Calculated properties

formula  space group  system  theory  remark  result  observed
rhombohedral BaSrPdGa  R3m  under an applied pressure of 4 GPa  r²SCAN  without LO-TO splitting  highest-frequency Γ mode without LO–TO splitting 200 cm⁻¹  -
Y4HfZr3Sb4  C2/m  -  HSE06  -  formation energy per atom -0.94 eV per atom  -
trigonal BaIrRhO6  P312  under uniaxial strain of +1% in the [0001] direction, other dimensions fixed  HISS+SOC  doubtful  calculated E_gap 0.36 eV  -
orthorhombic Cu2Ag  Cmcm  -  PBEsol  without LO-TO splitting  highest-frequency Γ mode without LO–TO splitting 225 cm⁻¹  -
trigonal SrRhO6I  P312  -  BLYP  -  cell volume per atom 15.7 Å³/atom  -
monoclinic CsKScBiTe4  P2/m  -  DD-RSH-CAM  -  calculated lowest direct band-gap energy E_dir 2.232 eV  -
tetragonal Sr2Cd2SiGe  P4mm  -  optPBE-vdW  -  calculated E_gap 0.00 eV  -
triclinic TaNbW2Mo8  P-1  under biaxial strain of +2.4% in the (100) plane  MACE-MPA-0 (machine-learned potential)  without LO-TO splitting  highest-frequency Γ mode without LO–TO splitting 241 cm⁻¹  -
cubic Zr3Ga  Pm-3n  cell parameters taken from Ti3Ga  r²SCAN  -  e-ph coupling constant 0.775; 300 K electron mean free path 2.357 nm  -
SrIn2O4  Pnma  +2.4% uniaxial strain along [001]  DD-r2SCANH  -  calculated lowest direct band-gap energy E_dir 4.482 eV  unstrained SrIn2O4 (orthorhombic, Pnma): band gap = 3.67 eV (powder, diffuse reflectance)
FrScS2  P63/mmc  on the lattice of FrScSe2  r²SCAN  -  avg. NN distance rNN 2.956 angstrom; ⟨dNN⟩ (S site, 3-fold coordination) 2.713 angstrom  -
rhombohedral Hf2CSe  R3m  -  PBEsol  -  bulk resistivity × MFP, basal plane 44.08 10⁻¹⁶ Ω m²; ρλ along the c-axis 59.08 10⁻¹⁶ Ω m²; Poisson's ratio (Hill) 0.208; polycrystalline longitudinal sound velocity 5.337 km s⁻¹; transverse elastic wave velocity in the polycrystal 3.242 km s⁻¹; elastic-constant Debye temperature TD 428.5 K  -
AuAlS2  C2/c  -0.75% biaxial strain in the (001) plane  PBEsol+D3  -  cell volume per atom 18.1 Å³/atom  -
hexagonal Na3P  P6_3/mmc  -  PET-OMAD-S (machine-learned potential)  -  polycrystalline shear modulus in the Voigt-Reuss-Hill approximation 14.64 GPa; aggregate Young's modulus Y (VRH) 36.63 GPa; C11 48.05 GPa; C12 20.34 GPa; C13 6.10 GPa; C33 59.72 GPa  -
monoclinic In4N2PAs  Pm  +6.75% [010]/[001] shear strain  r²SCAN  -  lowest q = 0 optical phonon frequency ν_opt (minus sign if imaginary) 44.57 cm⁻¹  -
trigonal CaMn2As2  P-3m1  -  r²SCAN  not the ground state; without LO-TO splitting  highest-frequency Γ mode without LO–TO splitting 209 cm⁻¹  -